Simulation summary

Pa3Sb4 (I-43d) was studied in r²SCAN, where its computed band-gap energy equals 0.00 eV.
Ca7Mg5Te4O24 (#146) was studied in HSE, where its computed band-gap energy equals 4.67 eV.
K3NbWO7 (#36) was studied in HSE, where its computed band-gap energy equals 3.19 eV.
Within an optimally tuned hybrid with spin-orbit coupling, Ba2TaN3 (#15) is found to have a computed band-gap energy of 3.14 eV.
Within r²SCAN, Mg4Tl3Ge4 (C2/m) is found to have a computed band-gap energy of 0.00 eV.
Within HSE, Cs2BaHg2F4 (C2/m) is found to have a computed band-gap energy of 2.15 eV.
Within HSE, RbTe4 (#14) is found to have a computed band-gap energy of 0.75 eV.
Within HSE, Ca2PdTiO6 (#11) is found to have a computed band-gap energy of 2.04 eV.
Ba3Ga3NbSi2O14 (P321) was studied in HSE, where its computed band-gap energy equals 5.21 eV.
Within HSE, NaLiB2C2N2H6 (#164) is found to have a computed band-gap energy of 6.37 eV.
Mg6SbPN2 (#123) was studied in HSE, where its computed band-gap energy equals 1.89 eV.
Within HSE, Rb7CaLu6F27 (#44) is found to have a computed band-gap energy of 6.01 eV.
Within r²SCAN, Ag2AlBS4 (#82) is found to have a computed band-gap energy of 2.56 eV.
Within GGA-PBE, TiTc3 (#225) is found to have a computed band-gap energy of 0.00 eV.
NaMgPO4 (I-4) was studied in r²SCAN, where its computed band-gap energy equals 5.53 eV.
Within r²SCAN+rVV10, ReO2F (Cmmm) is found to have a computed band-gap energy of 0.00 eV.
Within HSE, Pb(HCO2)2 (#18) is found to have a computed band-gap energy of 5.24 eV.
Within HSE, InBO2 (P63/m) is found to have a computed band-gap energy of 2.32 eV.
In experiments on BaCd2P2 (P-3m1), the band gap is 1.46 eV (powder, photoluminescence). Within DD-r²SCANH with spin-orbit coupling, BaCd2P2 (#164) is found to have a computed band-gap energy of 1.61 eV.
Within G0W0 with spin-orbit coupling, Pb2(CO3)Br2 (P4/mbm) is found to have a computed band-gap energy of 3.95 eV.
Cs3Pb2I2Cl5 (#139) was studied in HSE, where its computed band-gap energy equals 2.97 eV.
Within r²SCAN, Li3Pd2ZnGe2 (#115) is found to have a computed band-gap energy of 0.00 eV.
CsAgZnTe2 (#119) was studied in r²SCAN+rVV10, where its computed band-gap energy equals 1.11 eV.
Within r²SCAN, BaHI (#129) is found to have a computed band-gap energy of 3.19 eV.